Crystal & Symmetry & Case & Method & Remark & Work function [eV] & experiment \\
\hline
S$_{4}$SnTi & P2/m, No. 10 & two-dimensional crystal, 4 monolayers & r2SCAN meta-GGA & - & 6.49 & - \\
MoSi$_{6}$Ti$_{2}$ & C222, No. 21 & (001)-oriented surface, 13.0 Å thick film & DFT (PBEsol) & - & 3.74 & - \\
AsTa & P$\bar{6}$m2, No. 187 & (11$\bar{2}$0)-oriented surface, 8.4 Å thick film & DFT (PBE) & - & 4.29 & - \\
TaVN & P4/nmm & (100) surface, 6.1 Å film & DFT (PBE) & - & 3.84 & - \\
MoSi2-type Al$_{2}$Fe & I4/mmm, No. 139 & (101)-oriented surface, 14.0 Å thick film & DFT (PBEsol) & doubtful & 4.18 & - \\
Au & Fm$\bar{3}$m, No. 225 & (111)-oriented surface, 4.7 Å thick film & DFT (PBEsol) & - & 5.44 & work function = 5.3 eV (single crystal, (111) face) \\
AuGa & Pnma & (001) surface, 6.3 Å film & rVV10 & - & 4.20 & - \\
Cr$_{2}$MoN$_{2}$Nb & P4mm, No. 99 & (110)-oriented surface, 6.4 Å thick film & DFT (PBEsol) & doubtful & 4.09 & - \\
BaTe$_{6}$Zr & Amm2, No. 38 & two-dimensional crystal, 1L & r2SCAN meta-GGA & doubtful & 4.51 & - \\
moncheite (PtTe$_{2}$) & - & (10$\bar{1}$0)-oriented surface, 7.0 Å thick film & DFT (PBE) & - & 4.80 & PtTe2 (1T, P-3m1): work function = 4.65 eV (single crystal, (001) face, ultraviolet photoelectron spectroscopy) \\
orthorhombic CoTe2 & Pnnm & (010) surface, 6.3 Å film & DFT (PBEsol) & - & 4.86 & - \\
HfZr2N3 & C2/m & (010) surface, 14.4 Å film & r2SCAN meta-GGA & - & 3.08 & - \\
Ag$_{2}$PdSn & Pmmn, No. 59 & (100)-oriented surface, 9.4 Å thick film & DFT (PBEsol) & - & 4.71 & - \\
MoNbSe$_{4}$ & Pmma, No. 51 & two-dimensional crystal, 2 monolayers & r²SCAN+D3(BJ)-ATM & - & 5.68 & - \\
As$_{2}$BaNi$_{2}$ & C2/m, No. 12 & (001)-oriented surface, 4.0 Å thick film & DFT (PBEsol) & doubtful & 4.20 & - \\
B$_{12}$Zr & Fm$\bar{3}$m, No. 225 & (001)-oriented surface, 11.1 Å thick film & DFT (PBE) & - & 5.24 & - \\
CaLi$_{4}$N$_{2}$ & I4$_{1}$/amd, No. 141 & (110)-oriented surface, 6.6 Å thick film & PBE+D3 & - & 3.31 & - \\
Ni & - & (110) slab, approximately 7 Å thick, with Pt on the outermost Ni sites & DFT (PBEsol) & - & 5.37 & - \\
SbSe$_{4}$V & P2/m, No. 10 & two-dimensional crystal, 1L & PBE+D3(BJ) & - & 5.32 & - \\
rhombohedral Sb & R-3m & (0001) surface, 18.4 Å film & DFT-LDA & - & 4.55 & Sb (rhombohedral, R-3m): work function = 4.6 eV \\
Fe2SSe & - & sheet & rSCAN & doubtful & 4.94 & - \\
MgAgAs-type AuLuSn & - & (110)-oriented surface, 7.0 Å thick film & DFT (PBE) & - & 3.80 & - \\
Ag$_{2}$Mg & - & (001) slab, thickness ≈ 10 Å, indexed as {0001} in the underlying hexagonal cell, Hg substituted for the outermost Ag & DFT (PBEsol) & doubtful: the cells may differ in a second way, such as a distortion that only some of them made, so their differences needn't come from the stated change & 4.14 & - \\
SiTi & Cmmm, No. 65 & (100)-oriented surface, 7.2 Å thick film & DFT-LDA & - & 4.13 & - \\